Simulation summary

With DD-RSH-CAM, we obtain for CuBS2 in I-42d (+1.5% uniaxial strain along [001]) a calculated smallest direct gap of 3.182 eV. In experiments on unstrained CuBS2 (I-42d), the band gap is 3.61 eV (powder, UV-Vis diffuse reflectance).
With GLLB-SC, we obtain for rock-salt MgSe in Fm-3m (-0.75% uniaxial strain along [111]) a calculated smallest direct gap of 4.557 eV. Measurements on unstrained MgSe (zincblende, F-43m) find a band gap of 4.0 eV.
Calculations on delafossite CuGaO2 in R-3m with HSE06 yield a calculated smallest direct gap of 3.793 eV. Experiment gives CuGaO2 (Pna21) a band gap of 1.47 eV (powder, diffuse reflectance absorption edge).
With HSE06, we obtain for CuCd2GaSe4 in I-4 (-3.6% biaxial strain in the (110) plane) a calculated smallest direct gap of 1.167 eV, an energy relative to the unstrained cell of 20.01 meV/atom and a mean in-plane stress, positive in tension of -3.525 GPa.
With HSEsol, we obtain for SrCaO4 in P2/c a calculated smallest direct gap of 5.277 eV.
Calculations on Be2Mg2Se3Te in R3m with DD-RSH-CAM yield a calculated smallest direct gap of 2.651 eV.
With PBEsol, we obtain for Au2SnSSe2 in Cmc21 a calculated smallest direct gap of 0.637 eV.
Calculations on MgCuAs in P63/mmc with HSE12s (remark: doubtful) yield a calculated smallest direct gap of 0.445 eV.
Calculations on CuAlSe2 in P42/m (+2.25% biaxial strain in the (001) plane, other dimensions held) with r²SCANh yield a calculated smallest direct gap of 3.927 eV, an energy relative to the unstrained cell of 1.231 meV/atom and a mean in-plane stress, positive in tension of 0.451 GPa. Experiment gives unstrained CuAlSe2 (I-42d) a band gap of 2.6 eV.
Calculations on Cd2BeSeTe2 in P3m1 with HSE06 yield a calculated smallest direct gap of 1.446 eV.
With HSEsol, we obtain for C2HgN2 in I-42d (at 1 GPa) a calculated smallest direct gap of 6.162 eV.
With HSE06, we obtain for rhombohedral β-CuCNS (+2% uniaxial strain along [11-20], other dimensions held) a calculated smallest direct gap of 3.729 eV. As measured, CuCNS (rhombohedral beta-CuCNS, R3m) has a smallest direct gap of 3.84 eV (film, UV-vis absorption).